orthorhombic Cu3Ge, uniaxial strain ε = +2.4% along [010]
functional: GGA-PBEsol
D(E) averaged from about 0.2 eV below to about 0.2 eV above EF: 0.270 states/eV per atom
ΔE vs. the undeformed cell: 1.948 meV/atom
uniaxial stress (tension positive): 2.331 GPa

RhCo7 (space group #225), under biaxial strain of +4.5% in the (001) plane
functional: PBEsol+DMFT
largest long-lived d-shell local moment in the paramagnetic state: 1.017 μ_B
largest unscreened (instantaneous) d-shell local moment: 1.692 μ_B
mass enhancement m*/m: 2.538

Mn3Ni (space group #139)
functional: TM
remark: doubtful: it includes the strain energy of another functional's geometry
ΔEf: -0.05 eV per atom

ordered CdHf0.5Zr0.5N2 (space group #10)
functional: PET-MAD-S 1.6 (machine-learned potential)
lowest zone-center optical phonon frequency (negative if imaginary): 83.75 cm-1

Cs2NiTeO6 (space group P-3m1)
functional: GGA-PBEsol
mean atomic volume: 18.1 A^3/atom

Pd4Ag5 (space group Immm)
functional: GGA-PBEsol
mass density: 11.40 g/cm^3
average nearest-neighbour interatomic distance: 2.774 Å
cell length a: 2.818 Å
cell length b: 8.439 Å
c: 11.82 Å
average distance from the Ag site to its 12 nearest neighbors: 2.812 Å

ordered K0.5Na0.5AlGe (space group #99), at 4 gigapascals
functional: GGA-PBEsol
remark: without LO-TO splitting
ω_max(Γ): 345 cm-1

ordered Hg0.5Cd0.5S0.75Te0.25 (space group #99)
functional: r²SCAN
D(E) averaged from about 0.2 eV below to about 0.2 eV above EF: 0.150 states/eV per atom

CuTi (space group #221), fixed CuZr cell
functional: LDA
remark: without LO-TO splitting
ω_max(Γ): 126 cm-1

SiGe4C3 (space group I-42m), +4.5% biaxial strain in the (100) plane
functional: GGA-PBEsol
mean atomic volume: 14.8 A^3/atom

Li2KAsI6 (space group #148)
functional: GGA-PBEsol
lowest zone-center optical phonon frequency (negative if imaginary): 47.75 cm-1

TaZr2Ru4Ge2Si2 (space group #71)
functional: r²SCAN
D(E) averaged from about 0.4 eV below to about 0.4 eV above EF: 0.506 states/eV per atom

HfNb2CrC4 (space group C2/m)
functional: PBEsol+DMFT
largest long-lived d-shell local moment in the paramagnetic state: 1.853 μ_B
largest unscreened (instantaneous) d-shell local moment: 2.515 μ_B

Pt2Pb5 (space group #166)
functional: HSE
mean atomic volume: 26.7 A^3/atom

stillwellite-type PbBPO5, under biaxial strain of -1.2% in the (10-10) plane
functional: PET-OMat-S (machine-learned potential)
mean atomic volume: 12.1 A^3/atom
lab value: unstrained PbBPO5 (P3121): volume 11.55 Å³/atom (diffraction)

TiCo6Al5 (space group Cmmm)
functional: rVV10
remark: doubtful: it includes the strain energy of another functional's geometry
ΔEf: -0.60 eV per atom